Compound	Space group	Case	Functional	Remark	Result	experiment
Cd3Zn4Te7	R3m	-	HSE06	-	theoretical maximum gap around the Fermi energy 1.707 eV; theoretical energy gap between occupied and unoccupied states 1.707 eV	-
Mg2Cd2ZnTe5	I-4m2	-	optB86b-vdW+U	-	theoretical maximum gap around the Fermi energy 1.264 eV; theoretical energy gap between occupied and unoccupied states 1.264 eV	-
K3BiAs6Se12	P-3	neutral As vacancy, 44-atom cell	DD-RSH-CAM	-	theoretical maximum gap around the Fermi energy 1.528 eV; theoretical energy gap between occupied and unoccupied states 1.528 eV; M_tot per cell 1 Bohr magnetons; highest spin magnetic moment among all atomic sites 0.329 Bohr magnetons	-
CuInTe2	I-42d	W substituting for In, 10% W	DD-PBE0	-	theoretical maximum gap around the Fermi energy 0.327 eV; theoretical energy gap between occupied and unoccupied states 0.327 eV; M_tot per cell 1 Bohr magnetons; highest spin magnetic moment among all atomic sites 0.685 Bohr magnetons	undoped CuInTe2 (I-42d): band gap 1.06 eV
Mg3ZnO4	C2/m	neutral vacancy on the oxygen sublattice (V_{O}) (site 2 of 4), 32-atom simulation cell	PBEsol	-	theoretical maximum gap around the Fermi energy 2.007 eV; theoretical energy gap between occupied and unoccupied states 2.007 eV	-
NaCuZrTe3	Pnma	substitutional selenium impurity at the tellurium site (Se_{Te}) (next to 2 Na and 3 Zr), substituted fraction x = 1/24	r2SCANh	-	theoretical maximum gap around the Fermi energy 0.653 eV; theoretical energy gap between occupied and unoccupied states 0.653 eV	-
titanium trisulfide (TiS3)	P2_1/m	-	DD-RSH-CAM	-	theoretical maximum gap around the Fermi energy 1.182 eV; theoretical energy gap between occupied and unoccupied states 1.182 eV	band gap 0.9 eV (77 K, photocurrent spectroscopy)
Mg2CdZn2Se5	Imm2	substitutional antimony impurity at the selenium site (Sb_{Se}) (next to 3 Mg and 1 Zn), dopant: Sb, 5%	HSE06	doubtful	theoretical maximum gap around the Fermi energy 1.107 eV	-